When AgBr (Fm-3m) is measured, the highest zone-centre phonon is 85 cm⁻¹ (25 K, far-infrared reflection). With revPBE, we obtain for rock salt AgBr (space group Fm-3m, #225) (remark: without LO-TO splitting) a top zone-centre optical mode of 52 1/cm.

When HgSe (F-43m) is measured, the highest zone-centre phonon is 133 cm⁻¹ (90 K, Raman scattering). With PBE+D3, we obtain for zinc-blende HgSe (space group F-43m) (remark: without LO-TO splitting) a top zone-centre optical mode of 122 1/cm.

Experiment gives SnTe (Fm-3m) a zone-centre TO phonon of 3.2 meV (rock salt, 4 K). Calculations on rock salt SnTe (space group Fm-3m, #225) with r²SCAN (remark: negative for an imaginary frequency, so the structure is unstable in this method; without LO-TO splitting) yield a top zone-centre optical mode of -63 1/cm.

Experimentally, CuInS2 (I-42d) has a highest zone-centre phonon of 328 cm⁻¹ (infrared spectroscopy). Calculations on roquesite (CuInS2) with HSE (remark: without LO-TO splitting) yield a top zone-centre optical mode of 327 1/cm.

In the lab, RbF (Fm-3m) shows a highest zone-centre phonon of 156 cm⁻¹ (far-infrared reflection). With GGA-PBE, we obtain for rock salt RbF (remark: without LO-TO splitting) a top zone-centre optical mode of 132 1/cm.

In experiments on Al1 N3 Ti4 (P63/mmc), the highest zone-centre phonon is 596 cm⁻¹ (highest Raman-active mode, E1g, Raman spectroscopy). Calculations on Al1 N3 Ti4 (space group P6_3/mmc, #194) with PBE+D3 (remark: without LO-TO splitting) yield a top zone-centre optical mode of 625 1/cm.

In experiments on MnTiO3 (R-3), the highest zone-centre phonon is 684 cm⁻¹ (ilmenite, ceramic, 300 K, Raman spectroscopy). With r2SCAN+U, we obtain for pyrophanite (MnTiO3) (remark: without LO-TO splitting) a top zone-centre optical mode of 676 1/cm.

With r2SCAN+D3, we obtain for olivine LiNiPO4 (remark: without LO-TO splitting) a top zone-centre optical mode of 1139 1/cm.

Experiment gives K3SbS4 (Cmc21) a highest zone-centre phonon of 390 cm⁻¹ (powder, Raman). Calculations on orthorhombic K3SbS4 with revPBE+D3 (remark: without LO-TO splitting) yield a top zone-centre optical mode of 365 1/cm.

Experimentally, Bi1 I1 Te1 (P3m1) has a highest zone-centre phonon of 150 cm⁻¹ (trigonal layered ambient-pressure phase, single crystal, polarised Raman spectroscopy). With B3LYP, we obtain for Bi1 I1 Te1 (space group P3m1, #156) (remark: it relaxed far from the starting structure; without LO-TO splitting) a top zone-centre optical mode of 145 1/cm.

Measurements on CoTiO3 (R-3) find a highest zone-centre phonon of 695 cm⁻¹ (powder, Raman spectroscopy). With rev-vdW-DF2, we obtain for ilmenite CoTiO3 (remark: without LO-TO splitting) a top zone-centre optical mode of 645 1/cm.

When NbC (Fm-3m) is measured, the zone-centre TO phonon is 17 THz (zone-centre optical mode, TO and LO not distinguished). With r2SCAN+D3, we obtain for rock salt NbC (remark: without LO-TO splitting) a top zone-centre optical mode of 522 1/cm.